rVV10 predicts that C28H16N2 [C2/c] (at 1.5 GPa) has an average volume per atom of 9 Å³/atom. As measured, C28H16N2 (C2/c) at ambient pressure has a volume of 10.38 Å³/atom (190 K, diffraction). PBEsol predicts that RuB [Immm, no. 71] has an average volume per atom of 10 Å³/atom. HSE06 gives Cd2HgSnTe4 [P1, no. 1] an average volume per atom of 34 Å³/atom. r2SCAN gives Ni4Cu3 [I4/mmm, no. 139] (remark: doubtful) an average volume per atom of 11 Å³/atom. PBEsol predicts that CaCoF5 [C2/m, no. 12] (-2% equibiaxial strain in (001)) has an average volume per atom of 14 Å³/atom. PET-MAD-S 1.6 (machine-learned potential) gives Ag5Li3 [P4/mmm, no. 123] (under 6 GPa) an average volume per atom of 16 Å³/atom. HSE06 gives TaW3Pt2 [Cmmm] an average volume per atom of 16 Å³/atom. HSE06 gives MgBe3Se4 [P-43m, no. 215] (+1.5% equibiaxial strain in (001)) an average volume per atom of 19 Å³/atom. r2SCAN predicts that 4H-Ge [P6_3/mmc, no. 194] (+1% [0001] uniaxial strain) has an average volume per atom of 23 Å³/atom. In the lab, unstrained Ge (Fd-3m) shows a volume of 22.64 Å³/atom (298 K, diffraction). PBEsol gives Ru2CuAl6 [C2/c] (-1.5% uniaxial strain along [010]) an average volume per atom of 16 Å³/atom. r2SCAN predicts that ZrCo2Si3 [I4/mmm] has an average volume per atom of 14 Å³/atom. PBEsol predicts that Cd3BeS2Te2 [Pmm2, no. 25] has an average volume per atom of 26 Å³/atom. PBEsol predicts that Ti6VCrMn8 [I4/mmm, no. 139] has an average volume per atom of 12 Å³/atom. LDA gives TaRuGe [P-6m2, no. 187] an average volume per atom of 15 Å³/atom. PBEsol gives Ag2CdPbS3Te [Cm, no. 8] an average volume per atom of 26 Å³/atom. PBEsol predicts that Bi2Se2Te [I4/mmm, no. 139] has an average volume per atom of 29 Å³/atom. Experimentally, Bi2Se2Te (R-3m) has a volume of 29.43 Å³/atom (diffraction). PET-OMAD-S (machine-learned potential) gives SiTe2 [Pa-3, no. 205] an average volume per atom of 26 Å³/atom. SCAN+rVV10 gives Si [P4_32_12, no. 96] an average volume per atom of 18 Å³/atom. Experimentally, Si (Fd-3m) has a volume of 20.02 Å³/atom (298 K, diffraction). SevenNet-l3i5 (machine-learned potential) predicts that GdScCu4 [P2_1/m, no. 11] has an average volume per atom of 17 Å³/atom. PET-OMAD-S (machine-learned potential) predicts that BaYCuS2Te [Cmcm, no. 63] has an average volume per atom of 26 Å³/atom. AM05 predicts that Sn4Si9C [Cm, no. 8] has an average volume per atom of 21 Å³/atom. HSE06+D3 gives F [I-43m, no. 217] an average volume per atom of 23 Å³/atom. PBEsol gives IrCo3Si8 [Cmmm, no. 65] an average volume per atom of 13 Å³/atom. r2SCAN+rVV10 predicts that GeSn4S7Se3 [P3m1, no. 156] has an average volume per atom of 23 Å³/atom. PET-MAD-S 1.6 (machine-learned potential) gives Cu2SiS3 [Cm, no. 8] an average volume per atom of 18 Å³/atom. r2SCAN predicts that LiCd2GaSe4 [I-42m] has an average volume per atom of 26 Å³/atom. MS0 predicts that CaCo2Ga2 [I4/mmm, no. 139] has an average volume per atom of 16 Å³/atom. PET-OMat-S (machine-learned potential) gives NbMoCN [P3m1, no. 156] an average volume per atom of 11 Å³/atom. rVV10 gives C4H2N4S4 [C2/c, no. 15] (under 1.5 GPa) an average volume per atom of 13 Å³/atom. Measurements on C4H2N4S4 (C2/c) at ambient pressure find a volume of 15.05 Å³/atom (291 K, diffraction). HSE06 gives SrAg3Al2 [P6/mmm] (-3% uniaxial strain along [0001]) an average volume per atom of 21 Å³/atom. r2SCAN gives tetragonal TiRh (-1% equibiaxial strain in (001)) an average volume per atom of 15 Å³/atom. In experiments on unstrained TiRh (P4/mmm), the volume is 14.95 Å³/atom (diffraction). SevenNet-0 (machine-learned potential) predicts that Y2Ni3 [Cmce] has an average volume per atom of 18 Å³/atom.